compound, symmetry, case, lab value, method, remark, result
trigonal ZrNbMo, No. 156, -, -, optPBE-vdW, -, formation energy from the elements 0.01 eV atom⁻¹
monoclinic PtSnSeS2, No. 12, -, -, rev-vdW-DF2, -, average volume per atom 25.0 Å³ per atom
LiSn2I5, C2, -, -, DFT-PBEsol, -, formation energy from the elements -0.85 eV atom⁻¹
orthorhombic Y2AlN3, No. 71, +2.4% biaxial strain parallel to (010), -, DFT-r2SCAN, -, E(ε) − E(0) 16.09 meV per atom; ⟨σ∥⟩ (tension positive) 7.888 GPa
tetragonal AgHg2GaS4, No. 121, -, -, r²SCAN+D3(BJ), doubtful, "relative permittivity εr (electronic contribution, averaged over directions) 7.906; directionally averaged long-wavelength refractive index 2.812"
trigonal ordered In0.25Ga0.75Sb, No. 156, -, -, DFT-r2SCAN, -, lowest Γ-point phonon frequency excluding acoustic modes (imaginary reported as negative) 31.87 cm-1; lattice thermal conductivity (κxx + κyy + κzz)/3 at 300 K 13.80 W/m-K; κL perpendicular to c at 300 K 15.23 W/m-K; isotropic average of the lattice thermal conductivity tensor at 300 K in the absence of isotopic disorder 14.00 W/m-K
rhombohedral CdHg2ZnTe4, No. 160, -, -, PET-OMat-S (machine-learned potential), -, compression modulus 35 GPa
rhombohedral In8PAs6Sb, No. 160, -, -, DFT-PBEsol, -, average volume per atom 28.6 Å³ per atom
SrZnO2, P3121, -, -, vdW-DF-cx, -, compression modulus 107 GPa
Au4Ca4Bi3Sb, P-43m, -, -, DFT-r2SCAN, -, DOS near EF (about ±0.4 eV) 0.101 states/eV per atom; Γ-point frequency of the computational cell's topmost phonon branch 192.2 cm-1; ΔH_mix relative to AuCaBi (F-43m) and AuCaSb (F-43m) 1.461 meV per atom
LaVO4, P4/nbm, at 1.5 GPa, -, DFT-HSE06, -, calculated lowest direct band-gap energy E_dir 4.099 eV
hexagonal Ta2W3CN4, No. 187, at the lattice parameters of Ta2Nb3CN4, -, DFT-PBEsol, -, "ρab (phonon-limited, 300 K) 114.9 μΩ·cm; phonon-limited resistivity along the c axis at 300 K 242.8 μΩ·cm; dimensionless electron–phonon coupling λel-ph 1.509; electron mean free path at 300 K 1.570 nm"
TaAs, I41md, +1.5% shear strain between [001] and [110], "TaAs (I41md): highest zone-centre phonon = 261 cm⁻¹ (at room temperature, by polarised Raman scattering, on a single crystal)", DFT (LDA), without LO-TO splitting, maximum zone-center phonon frequency (no LO-TO splitting) 264 cm-1
monoclinic Ti2TaW5, No. 12, +1.5% biaxial strain parallel to (001), -, DFT-r2SCAN, -, average volume per atom 16.3 Å³ per atom
rhombohedral SrMoF6, No. 148, -, -, PET-OMat-S (machine-learned potential), without LO-TO splitting, maximum zone-center phonon frequency (no LO-TO splitting) 610 cm-1
monoclinic InSn3C3N, No. 6, -, -, DFT-PBEsol, without LO-TO splitting, maximum zone-center phonon frequency (no LO-TO splitting) 650 cm-1